crystal, system, functional, computed band gap [eV], lab value
NaCl-type lithium fluoride(001) surface, slab thickness = 5.9 Å, PBE, 6.86, "bulk LiF (rock salt, Fm-3m): band gap = 13.7 eV (mostly low-temperature values)"
GeSiW, "thin (110)-oriented layer, t ≈ 12 Å, outermost Ge atoms replaced with Pt", PBEsol, 0.00, -
r-boron nitride, "2D slab, 2L", HSE06@PBE, 5.72, "BN (R3m): optical gap = 6.15 eV (film, 1 layer, 4 K, deep-UV reflectance contrast)"
sulvanite-type copper tantalum sulfide, -, HSE06, 3.02, "optical gap = 2.7 eV (at an unstated temperature, by optical absorption)"